Simulation summary

Hf2Pt3Si4 in P-3m1 | SCAN | electronic density of states near the Fermi level (within about 0.2 eV) 0.359 states/eV per atom
C6H23N3NiO7Se in P-1, in the C6H23N3NiO7S lattice | rVV10+U | magnetization M 0.05 μB per atom
TlHg2CsTe4 in I222 | r2SCAN (remark: doubtful) | orientationally averaged effective hole mass (harmonic average) 0.777 m_e
rock-salt BiLa | r2SCAN | electronic density of states near the Fermi level (within about 0.4 eV) 0.126 states/eV per atom
Sn2KCsAs2 in P3m1 | PBEsol | second-order elastic constant C13 16.35 GPa | second-order elastic constant C33 41.17 GPa | second-order elastic constant C44 16.98 GPa | νH 0.250 | polycrystalline longitudinal sound velocity 3.218 km s⁻¹ | isotropic aggregate VS 1.858 km s⁻¹
CaF2-type NiSi2 | PBEsol | a-axis length 5.400 Å | ρ 4.846 g cm⁻³ | mean nearest-neighbour distance 2.338 Å; vs observed: a = 5.406 Å (cubic), density 4.83 g/cm³
InCuPtSc in F-43m | vdW-DF3-opt1 | volume 16.7 Å³ per atom
Li4K2SbAs in Pmm2 | DD-r²SCANH | optical absorption threshold at 10 per micron 3.075 eV | spectral reflectance at 589 nm 19.67 % | n(589 nm) 2.593 | extinction coefficient at 589 nm 0.043 | n(193 nm) 1.119 | extinction coefficient at 193 nm 1.857
ZnMg3Ge8O20 in Pm | rigid-ion Morse (force field) | volume 10.4 Å³ per atom
LaAuCdAs2 in P3m1 | r2SCAN | volume 24.7 Å³ per atom
Sc6Ru3Pd2 in Immm | PBEsol (remark: without LO-TO splitting) | highest optical phonon frequency at Γ 287 cm^-1
LuNaTe2 in P63/mmc | r²SCAN+SOC | orientationally averaged effective hole mass (harmonic average) 0.300 m_e
CH7P7O4 in Pc, -1% biaxial strain in the (100) plane | HSE06+D3 | volume 14.5 Å³ per atom
face-centered cubic Ar, under 3 GPa | rVV10 | volume 26.7 Å³ per atom
SnC2O4 in C2/c, -1.5% biaxial strain in the (001) plane, other dimensions held | r²SCAN+rVV10 | mean nearest-neighbour distance 1.399 Å | smallest first-neighbour distance of tin 2.250 Å | largest Sn–ligand distance in the first coordination shell 2.373 Å
Pt3PdLa4Si4 in C2, +1% (001) biaxial strain | r2SCAN | volume 22.5 Å³ per atom
Ga4BN2P3 in R3m | r2SCAN | volume 15.5 Å³ per atom
WNbRe2Te8 in Imm2 | SG4 (remark: doubtful: the average over energy may be far from the value at the Fermi level itself, and can even change the other way) | electronic density of states near the Fermi level (within about 0.4 eV) 0.584 states/eV per atom
Al4AgCuNi6 in I4/mmm | HSEsol | volume 11.7 Å³ per atom
C6H18Si2Se in C2/c | rVV10 | formation enthalpy -0.27 eV per atom
CoMnSi2 in P21 | PBEsol | electronic density of states near the Fermi level (within about 0.2 eV) 0.764 states/eV per atom
CBr2Se4 in Pna21, -1.5% [010] uniaxial strain | HSE06+D3 | a-axis length 21.40 Å | unit-cell parameter b 4.375 Å | lattice constant c 8.574 Å | ρ 4.035 g cm⁻³ | mean nearest-neighbour distance 2.114 Å | smallest first-neighbour distance of carbon 1.828 Å; vs observed: CBr2Se4 (Pna21): a = 21.169, b = 4.176, c = 8.496 Å (diffraction, on the paper's own axes)
SrI2 in P63/mmc | AM05 | calculated min. direct gap 1.969 eV
gamma′-Co3Ti, +0.75% [111] uniaxial strain | PBEsol (remark: doubtful) | magnetization M 0.63 μB per atom
RePd6Au2 in C2/m | MACE-MPA-0 (machine-learned potential) | volume 15.8 Å³ per atom
Fe6MnGe6 in P6/mmm | PBEsol | formation enthalpy -0.16 eV per atom
N in Pa-3 | r²SCAN+D3(BJ) | volume 19.7 Å³ per atom
Zr2HfS6 in P-3m1 | r2SCAN | ρ 5.244 g cm⁻³ | mean nearest-neighbour distance 2.555 Å | a-axis length 4.702 Å | lattice constant c 9.151 Å | average nearest-neighbor distance at the 4-coordinate S site 2.708 Å
C5H5N3O in P-1, under 4 GPa | r²SCAN+D3(BJ) | wavenumber of the lowest-lying optical phonon at the Brillouin zone centre (negative if imaginary) 63.43 cm^-1
CuCo2Hf4 in R-3m | WC | formation enthalpy -0.17 eV per atom
Bi2Se3 in P31c, (10-10) plane strained biaxially by +2%, remaining dimensions unchanged | revM06 | calculated min. direct gap 2.785 eV; vs observed: unstrained Bi2Se3 (tetradymite, R-3m): band gap 0.27 eV (298 K)
Pt2TiSe3Te3 in P3m1 | r²SCAN+rVV10 | formation enthalpy -0.56 eV per atom